Simulation summary

## SnN2S2 (C2/m)
r²SCAN+rVV10 results
Sn-projected mean phonon frequency: 142 cm-1
N-projected mean phonon frequency: 464 cm-1
S-projected mean phonon frequency: 248 cm-1

## SrSnP (P4/nmm)
PBEsol with spin–orbit coupling results
plasma frequency: 4.1 eV
square root of the mean-square Fermi velocity: 0.80 ×10⁶ m/s
DOS at EF summed over both spin channels: 0.27 per eV per atom
Eliashberg coupling constant λ: 0.46
λtr: 0.51
phonon energy at which the cumulative transport electron-phonon coupling reaches half its total: 9.3 meV
experiment: electron–phonon coupling constant = 0.55 (tetragonal CaGaN type, single crystal, by McMillan's formula, heat capacity with inverted McMillan formula)